Calculated properties

monoclinic Ru2Ni2CuAl5 in P2/m / PBEsol / a-axis length: 6.370 Å / lattice parameter b: 3.013 Å / c-axis lattice parameter: 6.543 Å / crystal density: 6.856 g/cm^3 / avg. NN distance rNN: 2.510 Å / interaxial angle β in the conventional cell: 92.68 deg
cubic NaMgNdHg in F-43m / MS2 (remark: not the ground state) / DOS within ~0.2 eV of EF: 2.023 states/eV per atom / Fermi velocity averaged over the Fermi surface: 1.501 10⁵ m/s / spin polarisation in the vicinity of the Fermi level: 51.60 % / highest spin magnetic moment among all atomic sites: 3.218 μ_B
rhombohedral ordered Sn0.25Si0.75 in R3m / SevenNet-0 (machine-learned potential) / Voigt–Reuss–Hill shear modulus: 25.89 GPa / Young's modulus (Voigt–Reuss–Hill average): 68.24 GPa / elastic stiffness coefficient c11: 104.9 GPa / elastic stiffness coefficient c12: 46.72 GPa / elastic stiffness coefficient c13: 40.75 GPa / elastic stiffness coefficient c33: 96.11 GPa
gold / revTPSS / elastic stiffness coefficient c44: 45.77 GPa / Poisson's ratio (Hill): 0.420 / isotropic aggregate VP: 3.376 km/s / transverse sound velocity vt of the polycrystalline aggregate: 1.252 km/s / θD from the mean sound velocity: 164.6 K; vs expt.: C44 = 43.6 GPa (single crystal, 298 K), Poisson's ratio = 0.42, longitudinal speed of sound = 3200 m/s (typical value), transverse speed of sound = 1.2 km/s (approximate), Debye temperature = 165 K (fcc)